Calculated properties

## perovskite YRuO₃
r2SCANh results
volume: 11.4 Å³ per atom

## α-GaO(OH) (Pnma)
DFT-r2SCAN results
volume: 8.2 Å³ per atom
experiment: volume 8.21 Å³/atom (303 K, diffraction)